Relaxed structures from a DFT study of C on Se's site in Sb2Se3 (Pnma)

They can include metastable forms and reference structures, such as a clean host or a free molecule. Learned potentials proposed many of the starting structures, and made any amorphous part.

A periodic cell (1 C, 24 Sb and 35 Se atoms, charge -1, atomic moments summing to 0.6 μB), relaxed in r2SCAN+rVV10 with forces of up to 0.17 eV/Å left:
60
Lattice="0 0 -11.609 0 -11.9659 0 -12.0115 0 0" pbc="T T T"
Sb -4.337 -4.975 -11.325
Sb -4.255 -9.046 -11.085
Sb -4.235 -0.912 -11.096
Se -10.489 -9.002 -10.967
Se -10.496 -5.022 -10.978
Se -10.483 -1.039 -10.962
Se -6.692 -8.947 -10.164
Se -6.684 -4.982 -10.18
Se -6.681 -1.04 -10.187
Sb -11.701 -10.999 -9.63
Sb -11.709 -7.007 -9.633
Sb -11.703 -3.026 -9.629
Se -3.481 -6.967 -9.395
Se -3.467 -2.99 -9.407
Se -3.588 -10.978 -9.349
Se -9.499 -10.981 -8.053
Se -9.534 -6.99 -8.07
Se -9.523 -3.011 -8.067
Sb -5.632 -6.96 -7.835
Sb -5.606 -2.957 -7.823
Se -0.632 -8.974 -7.288
Se -0.643 -4.984 -7.276
Se -0.623 -0.992 -7.282
Sb -6.065 -10.966 -6.997
Se -4.437 -8.931 -6.463
Se -4.485 -4.954 -6.459
Se -4.401 -1.002 -6.442
Sb -10.252 -8.965 -6.259
Sb -10.241 -1.046 -6.258
Sb -10.253 -5.012 -6.234
Sb -1.723 -10.946 -5.323
Se -7.573 -7.112 -5.251
Sb -1.762 -6.959 -5.339
Sb -1.746 -2.975 -5.344
Se -7.566 -2.919 -5.245
C -6.81 -10.997 -4.964
Se -11.352 -10.969 -4.284
Se -11.37 -6.979 -4.337
Se -11.358 -2.998 -4.332
Sb -6.397 -9.164 -3.885
Sb -6.402 -0.863 -3.888
Sb -6.477 -5.018 -3.839
Se -2.481 -8.963 -3.525
Se -2.504 -4.971 -3.542
Se -2.474 -0.982 -3.526
Se -8.572 -9.077 -2.324
Se -8.633 -4.994 -2.326
Se -8.572 -0.915 -2.326
Sb -0.29 -8.938 -1.978
Sb -0.315 -4.955 -1.953
Sb -0.286 -0.962 -1.984
Se -5.395 -6.937 -1.565
Se -5.383 -3.043 -1.597
Se -5.376 -10.964 -1.478
Se -1.475 -10.927 -0.632
Se -1.533 -6.94 -0.642
Se -1.518 -2.953 -0.64
Sb -7.749 -7.047 -0.502
Sb -7.733 -2.96 -0.503
Sb -7.751 -10.991 -0.429

A periodic cell (1 C, 24 Sb and 35 Se atoms, charge +1, atomic moments summing to 0.6 μB), relaxed in r2SCAN+rVV10 with forces of up to 0.51 eV/Å left:
60
Lattice="0 0 -11.609 0 -11.9659 0 -12.0115 0 0" pbc="T T T"
Sb -4.28 -8.942 -11.221
Sb -4.314 -4.989 -11.231
Sb -4.297 -1.039 -11.245
Se -10.475 -9.101 -10.854
Se -10.567 -5.026 -10.932
Se -10.499 -0.968 -10.928
Sb -0.078 -11.011 -10.122
Se -6.639 -8.988 -10.118
Se -6.678 -5 -10.112
Se -6.652 -1.007 -10.135
Sb -11.765 -7.06 -9.598
Sb -11.768 -2.979 -9.634
Se -3.314 -10.98 -9.487
Se -3.478 -6.997 -9.373
Se -3.475 -2.977 -9.384
Se -9.538 -7.031 -8.072
Se -9.532 -2.961 -8.098
Sb -5.546 -10.966 -8.029
Sb -5.657 -6.989 -7.838
Sb -5.646 -2.977 -7.835
Se -0.576 -9.009 -7.257
Se -0.65 -4.98 -7.344
Se -0.56 -0.939 -7.263
Se -8.125 -10.947 -6.614
Se -4.555 -9.024 -6.439
Sb -10.215 -4.984 -6.416
Se -4.522 -4.976 -6.431
Se -4.558 -0.949 -6.424
Sb -10.284 -8.78 -6.02
Sb -10.271 -1.197 -6.05
Sb -1.734 -10.941 -5.442
Sb -1.794 -6.923 -5.427
Sb -1.794 -2.95 -5.421
Se -7.624 -7.081 -5.244
Se -7.637 -3.001 -5.233
C -7.324 -11.015 -4.9
Se -11.403 -6.905 -4.326
Se -11.405 -3.035 -4.314
Se -11.411 -10.966 -4.229
Sb -6.465 -9.218 -3.992
Sb -6.477 -0.854 -4.021
Sb -6.477 -5.038 -3.895
Se -2.505 -8.945 -3.599
Se -2.481 -4.96 -3.595
Se -2.503 -1.006 -3.588
Se -8.603 -9.02 -2.295
Se -8.617 -5.008 -2.259
Se -8.603 -0.996 -2.285
Sb -0.3 -8.887 -2.156
Sb -0.273 -1.054 -2.158
Sb -0.371 -4.971 -1.859
Se -5.395 -10.969 -1.564
Se -5.389 -6.962 -1.509
Se -5.387 -3.034 -1.516
Se -1.523 -10.943 -0.817
Se -1.573 -6.975 -0.645
Se -1.547 -2.947 -0.627
Sb -7.785 -11.004 -0.531
Sb -7.778 -7.013 -0.507
Sb -7.763 -3.019 -0.485

A periodic cell (1 C, 24 Sb and 35 Se atoms, charge +3, atomic moments summing to 0.5 μB), relaxed in r2SCAN+rVV10 with forces of up to 0.12 eV/Å left:
60
Lattice="0 0 -11.609 0 -11.9659 0 -12.0115 0 0" pbc="T T T"
Sb -4.305 -1.19 -11.197
Se -10.466 -0.84 -11.095
Sb -4.168 -9.018 -10.984
Se -10.499 -8.818 -11.03
Sb -4.238 -5.073 -11.023
Se -10.506 -4.848 -11.018
Se -6.743 -5.182 -10.258
Se -6.665 -9.099 -10.218
Se -6.729 -1.114 -10.177
Sb -11.604 -10.819 -9.657
Sb -11.687 -6.825 -9.659
Sb -11.641 -2.854 -9.612
Se -3.53 -11.082 -9.316
Se -3.573 -3.092 -9.331
Se -3.546 -7.103 -9.25
Sb -5.838 -10.956 -8.061
Se -9.543 -6.809 -8.065
Se -9.488 -2.807 -8.067
Se -9.465 -10.795 -8.036
Sb -5.848 -7.077 -7.653
Sb -5.867 -3.099 -7.73
Se -0.694 -8.8 -7.351
Se -0.664 -4.769 -7.359
Se -0.622 -0.806 -7.314
Se -4.609 -1.019 -6.573
Se -4.694 -9.117 -6.462
Se -4.527 -5.077 -6.501
Sb -10.348 -8.773 -6.257
Sb -10.302 -4.803 -6.273
Sb -10.271 -0.819 -6.236
Sb -1.791 -10.687 -5.458
Sb -1.781 -6.745 -5.383
Sb -1.716 -2.748 -5.417
Se -7.603 -7.101 -5.195
Se -7.488 -3.075 -5.149
Se -11.449 -10.781 -4.358
Se -11.407 -6.788 -4.354
Se -11.377 -2.809 -4.33
Sb -5.274 -1.923 -4.05
Sb -6.425 -5.16 -3.897
Sb -6.441 -8.971 -3.606
Se -2.588 -8.766 -3.625
Se -2.549 -4.785 -3.61
Se -2.531 -0.731 -3.602
C -6.454 -0.488 -2.939
Se -8.209 -0.958 -2.46
Se -8.725 -9.145 -2.325
Se -8.614 -5.084 -2.323
Sb -0.429 -8.77 -2.021
Sb -0.412 -4.783 -2.027
Sb -0.383 -0.772 -1.918
Se -5.567 -11.258 -1.754
Se -5.491 -7.275 -1.755
Se -5.34 -3.224 -1.417
Se -1.588 -6.774 -0.653
Se -1.593 -10.744 -0.617
Sb -7.896 -7.113 -0.595
Se -1.582 -2.773 -0.639
Sb -7.778 -3.2 -0.471
Sb -7.929 -11.126 -0.345

A periodic cell (1 C, 24 Sb and 35 Se atoms, charge +4), relaxed in r2SCAN+rVV10 with forces of up to 0.38 eV/Å left:
60
Lattice="0 0 -11.609 0 -11.9659 0 -12.0115 0 0" pbc="T T T"
Sb -4.168 -1.063 -11.19
Sb -4.081 -8.948 -11.136
Se -10.365 -8.792 -11.063
Se -10.372 -4.828 -11.056
Sb -4.086 -5.077 -11.021
Se -10.331 -0.858 -10.972
Se -6.614 -9.061 -10.408
Se -6.652 -5.144 -10.304
Se -6.597 -1.08 -10.203
Sb -11.461 -10.812 -9.604
Sb -11.536 -6.842 -9.646
Sb -11.532 -2.84 -9.642
Se -3.442 -10.971 -9.425
Se -3.539 -7.062 -9.299
Se -3.459 -3.044 -9.341
Sb -5.7 -10.978 -8.037
Se -9.33 -10.774 -7.996
Se -9.434 -6.803 -8.036
Se -9.402 -2.837 -8.011
Sb -5.703 -2.966 -7.888
Sb -5.866 -7.018 -7.568
Se -0.586 -8.787 -7.364
Se -0.556 -0.802 -7.383
Se -0.626 -4.798 -7.334
Se -4.624 -0.929 -6.558
Se -4.575 -9.051 -6.497
Se -4.581 -4.979 -6.478
Sb -10.229 -0.833 -6.267
Sb -10.253 -8.769 -6.248
Sb -10.287 -4.811 -6.216
Sb -1.727 -2.787 -5.463
Sb -1.692 -10.722 -5.407
Sb -1.755 -6.753 -5.414
Se -7.482 -7.018 -5.147
Se -7.762 -2.828 -4.94
Se -11.396 -2.809 -4.377
Se -11.359 -10.773 -4.314
Se -11.408 -6.793 -4.332
Sb -6.263 -8.9 -3.67
Sb -6.314 -5.07 -3.705
Se -2.525 -8.791 -3.605
Se -2.542 -4.769 -3.627
Se -2.348 -0.779 -3.589
C -7.533 -1.652 -3.524
Sb -5.397 -1.277 -3.427
Se -8.577 -9.16 -2.4
Se -8.821 -1.115 -2.386
Se -8.576 -5.066 -2.313
Sb -0.358 -8.762 -2.034
Sb -0.39 -4.777 -2.044
Sb -0.267 -0.78 -1.953
Se -5.425 -7.105 -1.843
Se -5.365 -11.182 -1.708
Se -5.348 -3.146 -1.524
Se -1.449 -10.757 -0.604
Sb -7.868 -7.217 -0.56
Se -1.513 -6.75 -0.629
Se -1.484 -2.766 -0.607
Sb -7.757 -11.118 -0.497
Sb -7.809 -3.328 -0.36

A periodic cell (1 C, 24 Sb and 35 Se atoms), relaxed in r2SCAN+rVV10 with forces of up to 0.17 eV/Å left:
60
Lattice="0 0 -11.609 0 -11.9659 0 -12.0115 0 0" pbc="T T T"
Sb -4.306 -8.726 -11.212
Sb -4.281 -0.911 -11.181
Se -10.545 -9.027 -10.951
Sb -4.32 -4.868 -11.006
Se -10.468 -1.103 -10.969
Se -10.545 -5.082 -10.946
Se -6.704 -8.837 -10.166
Se -6.65 -0.899 -10.034
Se -6.721 -4.822 -9.922
Sb -11.627 -11.072 -9.598
Sb -11.782 -7.052 -9.576
Sb -11.696 -3.061 -9.595
Se -3.564 -10.869 -9.408
Se -3.548 -6.925 -9.251
Se -3.514 -2.803 -9.156
Sb -5.886 -10.78 -8.247
Se -9.473 -11.028 -7.997
Se -9.587 -7.061 -8.036
Se -9.534 -3.052 -8.017
Sb -5.836 -2.876 -7.887
Sb -5.828 -6.805 -7.705
Se -0.666 -5.028 -7.255
Se -0.641 -1.041 -7.261
Se -0.639 -9.038 -7.246
Se -4.441 -8.858 -6.643
Se -4.565 -4.858 -6.425
Se -4.741 -0.531 -6.403
Sb -10.28 -9.04 -6.196
Sb -10.244 -5.13 -6.197
Sb -10.289 -1.124 -6.187
Sb -1.756 -3.069 -5.365
Sb -1.767 -11.015 -5.285
Sb -1.77 -7.005 -5.341
Se -7.604 -6.848 -5.294
Se -7.552 -2.88 -5.18
C -5.823 -11.605 -5.057
Sb -5.755 -9.633 -4.479
Se -11.388 -7.041 -4.297
Se -11.402 -3.048 -4.287
Se -11.405 -11.019 -4.221
Sb -6.37 -4.966 -4.084
Sb -6.15 -1.165 -3.602
Se -2.549 -9.006 -3.521
Se -2.529 -5.016 -3.542
Se -2.558 -1.048 -3.526
Se -8.53 -8.93 -2.367
Se -8.501 -0.867 -2.376
Se -8.579 -4.903 -2.316
Sb -0.401 -1.024 -1.962
Sb -0.348 -8.999 -1.893
Sb -0.387 -4.994 -1.909
Se -5.379 -10.95 -1.45
Se -5.337 -6.794 -1.398
Se -5.326 -3.049 -1.291
Sb -7.86 -6.998 -0.71
Se -1.555 -10.985 -0.575
Sb -7.841 -10.827 -0.603
Se -1.595 -6.984 -0.593
Se -1.603 -3.01 -0.58
Sb -7.786 -3.005 -0.498

A periodic cell (1 C, 24 Sb and 35 Se atoms, charge -1, atomic moments summing to 0.6 μB), relaxed in r2SCAN+rVV10 with forces of up to 0.15 eV/Å left:
60
Lattice="0 0 -11.609 0 -11.9659 0 -12.0115 0 0" pbc="T T T"
Sb -4.36 -5.059 -11.295
Sb -4.283 -9.11 -11.088
Sb -4.249 -0.973 -11.084
Se -10.511 -8.935 -10.961
Se -10.512 -4.958 -10.973
Se -10.497 -0.977 -10.952
Se -6.714 -9.002 -10.151
Se -6.715 -5.033 -10.17
Se -6.705 -1.114 -10.201
Sb -11.719 -10.932 -9.618
Sb -11.741 -6.945 -9.639
Sb -11.724 -2.958 -9.637
Se -3.601 -11.042 -9.352
Se -3.516 -7.018 -9.389
Se -3.485 -3.051 -9.395
Se -9.566 -6.914 -8.069
Se -9.549 -2.944 -8.053
Se -9.517 -10.91 -8.046
Sb -5.678 -7.008 -7.817
Sb -5.623 -3.003 -7.803
Se -0.68 -8.908 -7.297
Se -0.67 -4.91 -7.268
Se -0.628 -0.922 -7.268
Sb -6.112 -11.011 -7.007
Se -4.467 -8.992 -6.486
Se -4.507 -5.005 -6.445
Se -4.42 -1.026 -6.445
Sb -10.29 -8.869 -6.261
Sb -10.285 -4.929 -6.228
Sb -10.248 -0.96 -6.246
Sb -1.791 -6.87 -5.352
Sb -1.748 -10.869 -5.328
Se -7.603 -7.182 -5.273
Sb -1.766 -2.891 -5.331
Se -7.548 -2.981 -5.234
C -6.886 -11.04 -4.977
Se -11.386 -10.888 -4.268
Se -11.405 -6.911 -4.333
Se -11.378 -2.928 -4.321
Sb -6.47 -9.205 -3.9
Sb -6.409 -0.909 -3.893
Sb -6.475 -5.057 -3.795
Se -2.515 -8.892 -3.532
Se -2.525 -4.9 -3.539
Se -2.498 -0.916 -3.517
Se -8.608 -9.122 -2.305
Se -8.659 -5.064 -2.333
Se -8.583 -0.977 -2.323
Sb -0.329 -8.876 -1.998
Sb -0.307 -0.892 -1.981
Sb -0.342 -4.892 -1.94
Se -5.411 -7.009 -1.553
Se -5.416 -3.119 -1.631
Se -5.395 -11.024 -1.473
Se -1.496 -10.86 -0.626
Se -1.561 -6.873 -0.634
Se -1.534 -2.888 -0.626
Sb -7.765 -7.117 -0.483
Sb -7.762 -3.034 -0.523
Sb -7.768 -11.074 -0.423

A periodic cell (1 C, 24 Sb and 35 Se atoms), relaxed in r2SCAN+rVV10 with forces of up to 0.12 eV/Å left:
60
Lattice="0 0 -11.609 0 -11.9659 0 -12.0115 0 0" pbc="T T T"
Sb -4.301 -8.933 -11.261
Sb -4.322 -4.966 -11.287
Sb -4.32 -1.011 -11.29
Se -10.532 -5.05 -10.899
Se -10.441 -9.14 -10.754
Se -10.478 -0.99 -10.828
Sb -0.08 -11.034 -10.073
Se -6.633 -8.991 -10.112
Se -6.658 -4.984 -10.139
Se -6.641 -0.964 -10.114
Sb -11.729 -7.073 -9.55
Sb -11.746 -3.03 -9.586
Se -3.35 -10.951 -9.486
Se -3.466 -6.977 -9.427
Se -3.469 -2.97 -9.43
Sb -5.501 -10.958 -7.988
Se -9.517 -7.045 -8.029
Se -9.537 -2.991 -8.038
Sb -5.627 -6.949 -7.885
Sb -5.622 -2.975 -7.876
Se -0.642 -5.005 -7.289
Se -0.531 -9.039 -7.214
Se -0.553 -0.949 -7.208
Se -8.344 -10.951 -6.84
Se -4.477 -0.997 -6.457
Se -4.53 -8.949 -6.445
Sb -10.211 -5.011 -6.361
Se -4.499 -4.963 -6.449
Sb -10.214 -8.911 -6.007
Sb -10.24 -1.116 -6.021
Sb -1.719 -10.94 -5.408
Sb -1.779 -6.954 -5.355
Sb -1.781 -2.948 -5.371
Se -7.626 -3.003 -5.262
C -7.445 -10.99 -5.153
Se -7.621 -7.037 -5.25
Se -11.376 -10.983 -4.214
Sb -6.558 -9.293 -4.174
Se -11.428 -6.928 -4.214
Se -11.422 -3.047 -4.236
Sb -6.573 -0.737 -4.199
Sb -6.44 -5.018 -3.912
Se -2.504 -8.974 -3.54
Se -2.523 -4.98 -3.549
Se -2.486 -0.995 -3.55
Se -8.658 -8.984 -2.287
Se -8.588 -4.987 -2.261
Se -8.646 -1.003 -2.277
Sb -0.268 -8.866 -2.132
Sb -0.259 -1.078 -2.105
Sb -0.37 -4.98 -1.905
Se -5.401 -10.962 -1.584
Se -5.405 -6.975 -1.547
Se -5.411 -2.979 -1.529
Se -1.509 -10.954 -0.754
Sb -7.813 -10.984 -0.59
Se -1.529 -6.996 -0.619
Se -1.518 -2.946 -0.603
Sb -7.79 -7.037 -0.524
Sb -7.797 -2.978 -0.498

A periodic cell (1 C, 24 Sb and 35 Se atoms, charge +3, atomic moments summing to 0.6 μB), relaxed in r2SCAN+rVV10:
60
Lattice="0 0 -11.609 0 -11.9659 0 -12.0115 0 0" pbc="T T T"
Sb -4.287 -8.905 -11.232
Sb -4.3 -5 -11.187
Sb -4.298 -1.067 -11.227
Se -10.546 -5.014 -10.954
Se -10.473 -0.959 -10.947
Se -10.43 -9.112 -10.84
Se -6.712 -5.004 -10.156
Sb -0.042 -11.009 -10.142
Se -6.637 -9.013 -10.123
Se -6.655 -0.983 -10.124
Sb -11.762 -2.979 -9.663
Sb -11.756 -7.055 -9.635
Se -3.333 -10.964 -9.482
Se -3.507 -6.99 -9.379
Se -3.506 -2.996 -9.392
Se -9.531 -7.023 -8.099
Se -9.532 -2.949 -8.116
Sb -5.462 -10.942 -7.995
Sb -5.704 -6.98 -7.802
Sb -5.682 -2.944 -7.803
Se -0.645 -4.977 -7.377
Se -0.672 -9.009 -7.314
Se -0.69 -0.942 -7.319
Sb -10.199 -4.988 -6.469
Se -4.519 -4.969 -6.46
Se -7.929 -11.063 -6.374
Se -4.544 -8.986 -6.426
Se -4.516 -0.944 -6.44
Sb -10.416 -8.766 -6.091
Sb -10.433 -1.22 -6.123
Sb -1.803 -6.919 -5.459
Sb -1.778 -10.932 -5.44
Sb -1.824 -2.968 -5.445
Se -7.593 -7.086 -5.234
Se -7.605 -2.985 -5.21
C -7.217 -11.037 -4.746
Se -11.367 -6.94 -4.392
Se -11.378 -3.004 -4.394
Se -11.446 -10.955 -4.25
Sb -6.458 -5.033 -3.915
Sb -6.422 -9.145 -3.833
Sb -6.432 -0.943 -3.805
Se -2.525 -8.913 -3.603
Se -2.409 -4.968 -3.616
Se -2.533 -1.021 -3.603
Se -8.613 -9.038 -2.313
Se -8.603 -5.017 -2.273
Se -8.618 -0.976 -2.294
Sb -0.313 -8.906 -2.183
Sb -0.318 -1.034 -2.158
Sb -0.334 -4.967 -1.819
Se -5.414 -10.987 -1.624
Se -5.395 -6.984 -1.539
Se -5.389 -3.022 -1.535
Se -1.537 -10.931 -0.804
Se -1.544 -6.965 -0.642
Se -1.543 -2.952 -0.635
Sb -7.782 -10.992 -0.495
Sb -7.778 -6.99 -0.507
Sb -7.77 -3.051 -0.489

A periodic cell (48 Sb and 72 Se atoms), relaxed in r2SCAN+rVV10:
120
Lattice="0 11.9659 11.609 0 11.9659 -11.609 -12.0115 0 11.609" pbc="T T T"
Se -0.637 10.969 -7.295
Se -0.635 14.956 -7.296
Sb -1.741 8.98 -5.376
Sb -1.749 12.963 -5.362
Sb -6.37 10.952 -3.822
Se -2.526 6.982 -3.56
Se -2.525 10.97 -3.561
Se -2.527 14.96 -3.56
Se -8.551 10.948 -2.276
Sb -0.36 2.989 -1.988
Sb -0.361 6.978 -1.988
Sb -0.359 10.966 -1.989
Sb -0.359 14.956 -1.991
Sb -0.36 18.944 -1.987
Se -5.395 12.962 -1.55
Se -5.382 8.963 -1.51
Se -5.384 16.964 -1.511
Se -1.539 4.984 -0.627
Se -1.541 8.974 -0.63
Se -1.535 12.966 -0.629
Se -1.538 16.956 -0.629
Se -1.537 20.944 -0.626
Sb -7.774 12.958 -0.492
Sb -7.753 8.976 -0.437
Sb -4.266 6.987 0.429
Sb -4.274 10.973 0.426
Sb -4.273 14.969 0.426
Sb -4.265 18.953 0.427
Se -10.47 10.962 0.621
Se -6.668 10.974 1.444
Se -6.667 14.95 1.446
Se -6.647 6.997 1.485
Sb -11.64 12.964 1.978
Se -3.488 9.004 2.235
Se -3.507 12.966 2.23
Se -3.484 16.928 2.233
Se -3.472 5.01 2.257
Se -3.473 20.919 2.256
Se -9.486 8.974 3.556
Se -9.482 12.964 3.559
Se -9.484 16.949 3.555
Sb -5.643 5.009 3.824
Sb -5.647 9.001 3.82
Sb -5.651 12.974 3.841
Sb -5.643 16.948 3.82
Sb -5.643 20.939 3.825
Se -0.635 6.979 4.311
Se -0.63 10.969 4.307
Se -0.632 14.957 4.31
Se -0.638 18.947 4.312
Se -4.471 3.017 5.181
Se -4.459 7.021 5.172
Se -4.457 10.994 5.178
Se -4.454 14.946 5.178
Se -4.459 18.921 5.172
Se -4.471 22.923 5.181
Sb -10.266 6.973 5.365
Sb -10.267 10.964 5.362
Sb -10.266 14.964 5.364
Sb -10.264 18.956 5.363
Sb -1.743 4.978 6.232
Sb -1.741 8.968 6.245
Sb -1.735 12.961 6.239
Sb -1.743 16.96 6.246
Se -7.54 0.988 6.423
Se -7.545 5.006 6.421
Se -7.543 8.999 6.428
Se -7.541 12.955 6.431
Se -7.539 16.915 6.425
Se -7.546 20.905 6.421
Se -11.368 4.982 7.29
Se -11.378 8.973 7.294
Se -11.379 12.962 7.298
Se -11.379 16.957 7.291
Sb -6.371 2.985 7.785
Sb -6.372 6.982 7.787
Sb -6.362 10.969 7.795
Sb -6.362 14.937 7.794
Sb -6.372 18.924 7.787
Se -2.522 6.981 8.048
Se -2.521 14.954 8.048
Se -2.524 10.971 8.05
Se -8.552 3.009 9.332
Se -8.54 7.001 9.359
Se -8.52 10.989 9.373
Se -8.519 14.935 9.373
Se -8.539 18.92 9.359
Sb -0.36 10.966 9.62
Se -5.36 8.991 10.138
Se -5.358 16.937 10.139
Se -5.349 12.964 10.153
Se -1.535 12.964 10.983
Sb -7.754 4.972 11.172
Sb -7.753 8.96 11.167
Sb -7.731 12.958 11.194
Sb -7.752 16.956 11.168
Sb -4.254 10.98 12.079
Sb -4.253 14.959 12.078
Se -10.468 2.99 12.231
Se -10.475 6.976 12.234
Se -10.474 10.966 12.233
Se -10.474 14.96 12.234
Se -10.473 18.946 12.235
Se -6.646 6.963 13.093
Se -6.629 10.967 13.142
Se -6.629 14.961 13.142
Sb -11.65 4.987 13.595
Sb -11.654 8.978 13.588
Sb -11.653 12.967 13.592
Sb -11.653 16.954 13.59
Sb -11.651 20.942 13.595
Se -3.451 12.965 13.885
Se -9.486 8.974 15.158
Se -9.481 12.963 15.156
Se -9.487 16.952 15.163
Sb -5.641 12.974 15.419
Sb -10.26 10.974 16.965
Sb -10.261 14.953 16.967
Se -11.366 8.976 18.897
Se -11.366 12.963 18.898

A periodic cell (1 C, 48 Sb and 71 Se atoms, charge -2), relaxed in r2SCAN+rVV10:
120
Lattice="0 11.9659 11.609 0 11.9659 -11.609 -12.0115 0 11.609" pbc="T T T"
Se -0.622 10.96 -7.311
Se -0.622 14.941 -7.312
Sb -1.753 8.975 -5.401
Sb -1.755 12.954 -5.369
Sb -6.406 10.935 -3.82
Se -2.539 6.984 -3.58
Se -2.525 10.959 -3.575
Se -2.521 14.951 -3.576
Se -8.577 10.941 -2.289
Sb -0.362 2.981 -2.025
Sb -0.362 6.97 -2.011
Sb -0.333 10.954 -2.013
Sb -0.33 14.95 -2.013
Sb -0.362 18.933 -2.012
Se -5.407 8.923 -1.582
Se -5.397 12.95 -1.567
Se -1.55 4.977 -0.668
Se -1.548 8.964 -0.665
Se -1.52 12.955 -0.675
Se -1.546 16.941 -0.664
Se -1.554 20.927 -0.673
Sb -7.743 12.943 -0.464
Sb -7.73 9.002 -0.437
Sb -4.313 6.984 0.344
Sb -4.33 18.928 0.322
Sb -4.237 11.045 0.525
Sb -4.238 14.871 0.522
Se -10.494 10.95 0.613
Se -6.677 6.964 1.436
Se -6.698 10.954 1.412
Se -6.702 14.952 1.403
Sb -11.653 12.955 1.965
Se -3.485 5.007 2.208
Se -3.506 8.982 2.22
Se -3.509 16.932 2.211
Se -3.497 20.891 2.195
Se -3.592 12.96 2.27
Se -9.516 8.958 3.525
Se -9.474 12.948 3.548
Se -9.512 16.944 3.524
Sb -5.645 4.974 3.769
Sb -5.677 8.959 3.813
Sb -5.673 16.955 3.809
Sb -5.647 20.938 3.766
Se -0.653 6.97 4.282
Se -0.672 10.955 4.285
Se -0.669 14.951 4.282
Se -0.652 18.935 4.286
Sb -6.128 12.964 4.647
Se -4.477 2.99 5.146
Se -4.489 6.97 5.149
Se -4.481 18.937 5.141
Se -4.478 22.907 5.149
Se -4.461 10.886 5.152
Se -4.454 15.034 5.153
Sb -10.267 6.971 5.347
Sb -10.269 18.936 5.341
Sb -10.249 10.939 5.359
Sb -10.248 14.961 5.355
Sb -1.752 4.969 6.209
Sb -1.77 8.956 6.228
Sb -1.758 12.957 6.217
Sb -1.769 16.949 6.23
Se -7.596 9.011 6.324
Se -7.599 16.9 6.323
Se -7.557 0.976 6.393
Se -7.566 4.993 6.391
Se -7.568 20.903 6.395
C -6.893 12.959 6.607
Se -11.388 4.972 7.274
Se -11.376 8.954 7.261
Se -11.377 12.952 7.291
Se -11.373 16.952 7.258
Sb -6.387 11.177 7.645
Sb -6.445 7.032 7.739
Sb -6.386 14.734 7.655
Sb -6.439 18.866 7.729
Sb -6.412 2.987 7.786
Se -2.543 6.956 8.03
Se -2.535 10.961 8.032
Se -2.54 14.946 8.036
Se -8.574 2.988 9.324
Se -8.594 7.033 9.305
Se -8.564 11.032 9.28
Se -8.563 14.878 9.287
Se -8.583 18.869 9.31
Sb -0.361 10.954 9.583
Se -5.412 5.008 10.013
Se -5.372 8.98 10.101
Se -5.378 12.956 10.122
Se -5.359 16.925 10.114
Se -1.531 12.951 10.959
Sb -7.784 8.971 11.066
Sb -7.79 12.949 11.107
Sb -7.771 16.927 11.075
Sb -7.73 4.93 11.173
Sb -4.287 10.951 12.026
Sb -4.281 14.965 12.025
Se -10.491 2.988 12.221
Se -10.502 6.964 12.222
Se -10.517 10.963 12.217
Se -10.512 14.943 12.22
Se -10.499 18.941 12.218
Se -6.686 6.98 13.035
Se -6.648 10.955 13.101
Se -6.64 14.944 13.108
Sb -11.691 4.976 13.59
Sb -11.69 8.96 13.568
Sb -11.739 12.955 13.562
Sb -11.69 16.951 13.563
Sb -11.693 20.93 13.586
Se -3.465 12.946 13.837
Se -9.509 8.973 15.125
Se -9.533 12.952 15.119
Se -9.51 16.935 15.126
Sb -5.641 12.954 15.374
Sb -10.285 10.967 16.928
Sb -10.284 14.947 16.929
Se -11.391 8.967 18.882
Se -11.389 12.953 18.88
